Simulation summary

formula; space group; system; theory; remark; result; observed
Ta4CuNi2; Cmmm, orthorhombic; -; PET-OMat-S (machine-learned potential); -; lowest zone-center optical phonon frequency (negative if imaginary) 90.70 1/cm; -
RuCuNiAl3; P3m1, trigonal; -; SCAN; -; D(E) averaged from about 0.2 eV below to about 0.2 eV above EF 0.486 states/eV per atom; -
hexagonal Gd2O3; P-3m1, trigonal; -3.6% biaxial strain in the (10-10) plane; r2SCAN meta-GGA; without LO-TO splitting; ω_max(Γ) 497 1/cm; unstrained Gd2O3 (Ia-3): highest zone-centre phonon 569 cm⁻¹ (powder, Raman)
GdPd2In; Immm, orthorhombic; -; HSE06 hybrid DFT; -; magnetic moment 1.84 μB per atom; -
Y2Sc2AlN5; R3m, rhombohedral; +2% uniaxial strain along [1-100]; PET-OMAD-S+D3(BJ) (machine-learned potential); -; "strain-induced change in total energy 4.274 meV atom⁻¹; uniaxial stress (tension positive) 5.849 GPa"; -
Sn6SSe4Te; P3m1, trigonal; -; PET-OMat-S (machine-learned potential); without LO-TO splitting; ω_max(Γ) 198 1/cm; -
wurtzite SiGe; -; at 3 GPa; r2SCAN meta-GGA; -; relative volume change -3.237 %; -
InAuSb2; Cmmm, orthorhombic; -; HSE06 hybrid DFT; doubtful: it includes the strain energy of another functional's geometry; heat of formation -0.04 eV per atom; -
Cu2Ga2Se3S; C2, monoclinic; at 3 GPa; r2SCAN meta-GGA; -; theoretical lowest direct bandgap 0.916 eV; CuGaS0.5Se1.5 (alloy, I-42d) at ambient pressure: optical gap 1.67 eV (absorption)
Al4AsBi3; Pmm2, orthorhombic; -; MACE-MPA-0 (machine-learned potential); -; B0 49 GPa; -
GaB3AsBi3; Cm; -; r2SCAN meta-GGA; -; "max. Γ phonon freq. (computed cell) 574.1 1/cm; formation energy referenced to the I-42m phases of Ga4AsBi3 and B4AsBi3 87.86 meV atom⁻¹"; -
InGa5BAs7; R3m, rhombohedral; +3% uniaxial strain along [0001], other dimensions held; HISS; -; "theoretical lowest direct bandgap 0.366 eV; strain-induced change in total energy 10.84 meV atom⁻¹; uniaxial stress (tension positive) 5.170 GPa"; -
NaAgS; P63/mmc; -; r2SCAN meta-GGA; -; hole effective mass (harmonic mean over directions) 0.173 mₑ; -
V2Pt3Zn; P4/mmm, tetragonal; -0.75% uniaxial strain along [001]; r2SCAN meta-GGA; -; "a-axis length 2.734 Å; lattice parameter c 11.25 Å; density ρ 14.85 g/cc; ⟨dNN⟩ 2.677 Å; minimum distance from Pt to its nearest neighbors 2.660 Å; longest Pt–X distance (X = first-shell neighbor) 2.734 Å"; -
MgSnP2O8; C2/m, monoclinic; -1.5% biaxial strain in the (100) plane, other dimensions held; DFT (PBEsol); without LO-TO splitting; ω_max(Γ) 1232 1/cm; -
LiCa4P3N6; Im-3m, cubic; -; DFT (PBEsol); -; V/N 14.4 Å3/atom; -
PdCuNiSn2; P3m1, trigonal; -; HSE06 hybrid DFT; without LO-TO splitting; ω_max(Γ) 220 1/cm; -
B2 ScRu; Pm-3m, cubic; -; PET-OMAD-S (machine-learned potential); -; V/N 15.8 Å3/atom; volume 16.43 Å³/atom (diffraction)
YCuAu4; R3m, rhombohedral; -; SCAN; doubtful: it includes the strain energy of another functional's geometry; heat of formation -0.57 eV per atom; -
MgZn3Se2Te2; Cm, monoclinic; -; HSE06 hybrid DFT; -; heat of formation -0.85 eV per atom; -
YRhTe; F-43m, cubic; -; r2SCAN meta-GGA; without LO-TO splitting; ω_max(Γ) 184 1/cm; -
kesterite CuAgZnSnS4; -; -; DFT-LDA; -; V/N 20.2 Å3/atom; -
wolframite-type ScTaO4; -; -2% uniaxial strain along [100]; r2SCAN+D3(BJ); -; "strain-induced change in total energy 2.378 meV atom⁻¹; uniaxial stress (tension positive) -3.220 GPa"; -
AgAl4; R-3m, rhombohedral; -1% uniaxial strain along [11-20]; EAM (force field); -; V/N 16.6 Å3/atom; -